Computed values

At the DFT (PBEsol) level, LaOF in F-43m shows a lowest optical phonon at the zone centre (negative if imaginary) of 236.4 cm⁻¹, a mean electronic relative permittivity of 3.819, a long-wavelength refractive index (mean over directions) of 1.954 and a birefringence (extraordinary less ordinary index) of 0.000. According to DFT (r2SCAN), MoTi₂HfSi₈ in Pm, #6 has a volume of 14.6 Å³ per atom. According to WC, Cd2HgTe3 in Imm2 has a bulk modulus of 46 GPa. At the DFT (LDA) level, a two-dimensional crystal of GeSb₂S₂Te₂ shows a lowest optical phonon at the zone centre (negative if imaginary) of 43.66 cm⁻¹. According to DFT (PBEsol), Sc₂BiLaO₆ in R32, #155 has a volume of 13.0 Å³ per atom. At the rev-vdW-DF2 level, ordered Sn₀.₅Ge₀.₅Se₀.₇₅Te₀.₂₅ in Pm, #6 (+1.6% uniaxial strain along [010]) shows a mean transverse strain of -0.558 %. According to PET-OMat-S (machine-learned potential), GaAlSbBi in P3m1 (-1.5% biaxial strain in the (0001) plane) (remark: without LO-TO splitting) has a top optical phonon of 299 cm⁻¹. In experiments on Ga0.75Al0.25As (alloy, F-43m), the band gap is 1.81 eV (film, 300 K, direct, reflectivity). At the BLYP+D3 level, ordered Ga₀.₇₅Al₀.₂₅As in Pm, #6 shows a calculated smallest direct gap of 0.653 eV. At the revPBE level, ordered PbZr₀.₅Hf₀.₅O₃ in P4mm, #99 shows a calculated smallest direct gap of 2.473 eV. At the PET-OMAD-S (machine-learned potential) level, Cd4Zn2S5Te in P3m1 (at 2 GPa) shows a lowest optical phonon at the zone centre (negative if imaginary) of 21.04 cm⁻¹. At the rVV10 level, Pt2S3Se in P3m1 (on the lattice of Zr2S3Se) shows a calculated smallest direct gap of 0.942 eV. According to DFT (r2SCAN), CoK₅O₄ in Pmn2₁, #31 has a calculated gap between filled and empty bands at the mesh's k-points, which can be wider than the band gap (0 if under 0.1 eV) of 0.77 eV. According to MS2, SnAlNiMn in F-43m, #216 has a net moment of 0.96 μB per atom. As measured, AuI (P42/ncm) has a volume of 32.48 Å³/atom (diffraction). According to PET-OMat-S+D3(BJ) (machine-learned potential), AuI in P42/ncm has a volume of 31.3 Å³ per atom. According to DFT (PBE), SnMnS₂ in C2/m, #12 has a largest spin moment on one atom of 4.223 μB. At the PBE+D3(BJ) level, AlLiS₂ in R3m, #160 shows an elastic constant C33 of 71.00 GPa and an elastic constant C44 of 13.75 GPa. At the DFT (PBEsol) level, B3Sb2As in Imm2 (-0.75% biaxial strain in the (001) plane) shows a lattice constant a of 3.565 Å, a lattice constant b of 10.70 Å, a lattice constant c of 5.111 Å, a density of 5.978 g/cm³, a mean distance to the nearest neighbour of 2.129 Å and a shortest distance from B to its first shell of neighbours of 2.059 Å. At the DFT (PBEsol) level, ScLuY₂O₆ in P-6m2, #187 shows a lowest optical phonon at the zone centre (negative if imaginary) of 73.28 cm⁻¹, a mean electronic relative permittivity of 4.232, a long-wavelength refractive index (mean over directions) of 2.057 and a birefringence (extraordinary less ordinary index) of -0.012. At the PET-OMat-S (machine-learned potential) level, YAs in Fm-3m, #225 (on the lattice of YSb) shows a shear modulus (Hill average) of 31.75 GPa, a Young's modulus (Hill average) of 69.99 GPa, an elastic constant C11 of 63.84 GPa, an elastic constant C12 of 12.08 GPa and an elastic constant C44 of 36.39 GPa. According to DFT (PBE), Mg4ZnO5 in R-3m has a bulk modulus of 152 GPa. At the DFT (PBEsol) level, MnP-type FeP (+3.38% shear strain between [010] and [001]) (remark: doubtful) shows a density of states within about 0.2 eV of the Fermi level of 0.272 states/eV per atom. According to DFT (PBEsol), Fe2Co3Ni3 in P4mm has a density of states within about 0.2 eV of the Fermi level of 0.811 states/eV per atom, a spin polarisation near the Fermi level of -61.96 % and a largest spin moment on one atom of 2.775 μB. According to DFT (PBE), Nb5C2N3 in R-3m (+3% biaxial strain in the (10-10) plane) has a lattice constant c of 39.99 Å, a density of 7.685 g/cm³, a mean distance to the nearest neighbour of 2.208 Å, a shortest distance from C to its first shell of neighbours of 2.179 Å, a longest distance from C to its first shell of neighbours of 2.217 Å and a strain normal to the (10-10) plane of -2.091 %. As measured, PtSe2 (P-3m1) has a volume of 20.18 Å³/atom (diffraction). According to DFT (LDA), 1T-PtSe₂ in P-3m1, #164 has a volume of 19.2 Å³ per atom. At the PBEsol+D3(BJ) level, PbMgCSe in R3m, #160 shows a calculated band gap of 0.00 eV. At the DFT (PBE) level, CoAu3AgCd3 in P4mm shows a net moment of 0.18 μB per atom. At the PBE+D3(BJ) level, Cd2SnZnO4 in Pmm2 shows a lattice constant a of 3.560 Å, a lattice constant b of 7.441 Å, a lattice constant c of 4.714 Å, a density of 6.288 g/cm³, a mean distance to the nearest neighbour of 2.068 Å and a shortest distance from Cd to its first shell of neighbours of 2.158 Å. According to DFT (PBE), ordered In₀.₂₅Ga₀.₂₅Al₀.₅Sb in P-4m2, #115 has a volume of 31.6 Å³ per atom. At the WC level, BiSbSe₃ in Cc, #9 (+2% biaxial strain in the (100) plane) shows a volume of 27.1 Å³ per atom. According to DFT (PBEsol), Li₃PS₄ in I-42m, #121 (-1% uniaxial strain along [110]) (remark: doubtful) has a hole mass (harmonic mean over directions) of 1.323 m_e. According to DFT (r2SCAN), CdGePSb in R3m, #160 has a volume of 27.4 Å³ per atom. At the DFT (PBEsol) level, CuScS₂ in P3m1, #156 shows an energy of formation of -1.35 eV per atom.